## Gd2RuO6 (P-3)
r2SCAN results
shear elastic modulus: 58 GPa
modulus of elasticity in tension: 152 GPa

## Na2ReO4 (I4/mmm)
r2SCAN results
shear elastic modulus: 52 GPa
modulus of elasticity in tension: 135 GPa

## Nd7Ni6In2Sn (Amm2)
r2SCAN results
shear elastic modulus: 25 GPa
modulus of elasticity in tension: 66 GPa

## AgGa3Te5 (P213)
r2SCAN+rVV10 results
shear elastic modulus: 15 GPa
modulus of elasticity in tension: 38 GPa

## Cs4Li4Cu2Ga2Se5S3 (C2)
r2SCAN results
shear elastic modulus: 18 GPa
modulus of elasticity in tension: 44 GPa

## Fe15Co12Cu2Ga3 (P-4m2)
r2SCAN results
shear elastic modulus: 96 GPa
modulus of elasticity in tension: 244 GPa

## Sc3Ti2Ge3 (Pnma)
r2SCAN results
shear elastic modulus: 63 GPa
modulus of elasticity in tension: 155 GPa

## MgRu8Ga23 (C2/m)
r2SCAN results
shear elastic modulus: 60 GPa
modulus of elasticity in tension: 154 GPa

## CaTiTeO6 (P312)
r2SCAN results
shear elastic modulus: 54 GPa
modulus of elasticity in tension: 139 GPa

## Cs2ZrO3 (Cmce)
r2SCAN+rVV10 results
shear elastic modulus: 11 GPa
modulus of elasticity in tension: 30 GPa

## Yb6Nb13C18 (R-3)
LDA results
shear elastic modulus: 174 GPa
modulus of elasticity in tension: 425 GPa

## ScPtAl (P63/mmc)
r2SCAN results
shear elastic modulus: 57 GPa
modulus of elasticity in tension: 149 GPa

## K3GaWN4 (Pnna)
r2SCAN results
shear elastic modulus: 20 GPa
modulus of elasticity in tension: 53 GPa

## TlAsTeO6 (Imma)
r2SCAN results
shear elastic modulus: 100 GPa
modulus of elasticity in tension: 244 GPa

## CsSn3Se6 (P-31m)
r2SCAN+rVV10 results
shear elastic modulus: 11 GPa
modulus of elasticity in tension: 28 GPa

## CaCu5-type LaNi5 (P6/mmm)
r2SCAN results
shear elastic modulus: 62 GPa
modulus of elasticity in tension: 164 GPa
experimental value: shear modulus = 55.5 GPa (single crystal), Young's modulus = 162.8 GPa (0 K, resonant ultrasound)